Formula	Space group	Case	experiment	Theory	Result
Sr3Br2F4	I4/mmm	-	-	HSE06	computed electronic band gap 6.3 eV
2H-TaS₂	-	-	density 6.86 g/cm³ (hexagonal); TaS2 (phase not stated): cohesive energy 5.87 eV per atom	r²SCAN+rVV10	theoretical density 6.96 g cm⁻³; energy above the lowest-energy combination of other phases -18 meV per atom; cohesive energy per atom 6.05 eV per atom
Ga₄Hf₃O₁₂	R3	-	-	HSE06	computed electronic band gap 5.0 eV
Zr₅CuP₃	Amm2	-	-	r²SCAN	theoretical density 6.48 g cm⁻³; energy above the lowest-energy combination of other phases 124 meV per atom; cohesive energy per atom 5.78 eV per atom; N(E_F) 0.44 per eV per atom
Na₆PdI₈	I4/mmm	-	-	r²SCAN+rVV10	computed minimum direct band gap 1.25 eV
CsCoO2	Cmce	transition: Néel	-	r²SCAN linear response	Weiss temperature from linear-response exchange parameters -145 K; magnon band width W_mag (linear-response method) 217 meV; linear-response magnon speed 40.6 km/s
Li₈Sb₂O₉	P-1	-	-	r²SCAN	cell volume per atom 10 A^3/atom
RbLiMnO₂	I-4m2	-	-	r²SCAN	cell volume per atom 15 A^3/atom
Sr3Ta2V2O12	P4/mmm	-	-	r²SCAN+U	maximum atomic magnetic moment μ_max 0.85 μB; μ_0M_s 0.10 T; Fermi-level spin polarization magnitude 100 %; energy by which FM order is favored over the best competing order 23 meV per magnetic atom
V₅N₄	I4/m	-	-	r²SCAN	net magnetization 0.0 μB/atom
Ra₂BiPaO₆	R-3	-	-	HSE06	computed minimum direct band gap 4.14 eV; theoretical density 9.17 g cm⁻³
Na2H(BH4)	I-42d	-	-	r²SCAN	enthalpy of formation -0.3 eV per atom
CaTa₂O₆	Pmc2₁	-	CaTa2O6 (phase not stated): band gap 4.0 eV	r²SCAN	computed electronic band gap 3.5 eV
double perovskite Sr₂MgWO₆	I4/m	-	optical gap 3.6 eV (at room temperature, from the onset of optical absorption)	HSE06	computed minimum direct band gap 4.51 eV
K₃Ba₂SrBi₃	Imm2	-	-	r²SCAN+rVV10	cell volume per atom 47 A^3/atom
Cs₅Au₃Sn₂	P-4	-	-	HSE06	computed minimum direct band gap 0.86 eV
Cs₂LuAlO₄	I-4	-	-	DD-RSH-CAM with spin-orbit coupling	computed DD-RSH-CAM minimum direct gap minus fundamental gap 0.00 eV
Li2MgS2	P-3m1	-	-	r²SCANh	cell volume per atom 16 A^3/atom
Sr2Zn2HfN4	R-3m	-	-	r²SCAN	theoretical density 7.26 g cm⁻³; energy above the lowest-energy combination of other phases 27 meV per atom; cohesive energy per atom 4.49 eV per atom
La₅CoSi₄	P-1	-	-	r²SCAN	cell volume per atom 26 A^3/atom
Li₂IrAl	F-43m	-	-	PBE	cell volume per atom 13 A^3/atom
Ba₃CuTaN₄	P4/nmm	-	-	r²SCAN	enthalpy of formation -0.9 eV per atom
BaRh₃P₃	Fmmm	-	-	PBEsol	enthalpy of formation -0.9 eV per atom
La₂IrO₆	P-3	-	-	r²SCAN	theoretical density 8.33 g cm⁻³; energy above the lowest-energy combination of other phases 5 meV per atom; cohesive energy per atom 6.03 eV per atom
RaBa2Cl6	P-6	-	-	r²SCAN0	computed electronic band gap 6.9 eV
K₂SrSn₄	R3m	-	-	PBE	enthalpy of formation -0.3 eV per atom
LuZrSn₄	I4₁md	-	-	r²SCAN	enthalpy of formation -0.5 eV per atom
GaAl₂CrO₆	R3	-	-	r²SCAN+U	net magnetization 0.0 μB/atom
Sr2TiSnO6	P21/c	-	-	HSE06	computed minimum direct band gap 4.76 eV
ordered Na₀.₅Li₀.₅Si	C2/c	-	-	LDA	net magnetization 0.0 μB/atom
Ba₂LaI₇	R-3m	-	-	r²SCAN	cell volume per atom 75 A^3/atom
DyAg2In	Fm-3m	-	-	PBE	enthalpy of formation -0.4 eV per atom